Mn3B10 (C2/m); r2SCAN meta-GGA; atomic volume: 7.3 Å³ per atom
BiNb2Ti (Ama2, no. 40); r2SCAN meta-GGA; atomic volume: 19.0 Å³ per atom
CoGe2Ta6 (P-62m, no. 189); DFT (PBE); atomic volume: 16.7 Å³ per atom
Cr3La5O18Tc3 (P3, no. 143); r2SCAN meta-GGA; atomic volume: 12.3 Å³ per atom
Cs2I5Pd (P4/mmm, no. 123); r2SCAN+rVV10; atomic volume: 44.6 Å³ per atom
CaCoIn2 (Cmcm, no. 63), spin-restricted; r2SCAN meta-GGA; atomic volume: 21.3 Å³ per atom
orthorhombic antimony(III) oxide (Pccn, no. 56); r2SCAN+D4; atomic volume: 16.5 Å³ per atom; vs expt.: volume 16.56 Å³/atom (diffraction)
Na2FeTiO4 (P2/m); r2SCAN meta-GGA; atomic volume: 10.7 Å³ per atom
Ag2GeTe3 (Cc, no. 9); HSE06 hybrid DFT; atomic volume: 31.5 Å³ per atom
SrCuAl2Si (P4/nmm); DFT (PBE); atomic volume: 19.5 Å³ per atom
AgAlCsF6 (C2/c, no. 15); r2SCAN meta-GGA; atomic volume: 15.6 Å³ per atom; vs expt.: AgAlCsF6 (Pnma): volume 15.37 Å³/atom (diffraction)
CrN (P63/mmc); DFT (PBE); atomic volume: 8.2 Å³ per atom; vs expt.: CrN (Fm-3m): volume 8.92 Å³/atom (diffraction)
LiNi5CoO8 (P-1); r2SCAN meta-GGA; atomic volume: 9.2 Å³ per atom
ClGd2Mn (P3m1, no. 156); DFT (PBE); atomic volume: 27.3 Å³ per atom
HgRa2Se2 (P4/nmm, no. 129); HSEsol; atomic volume: 35.8 Å³ per atom
YNbO4 (P2/c); DFT (PBEsol); atomic volume: 12.0 Å³ per atom; vs expt.: YNbO4 (C2/c): volume 12.36 Å³/atom (diffraction)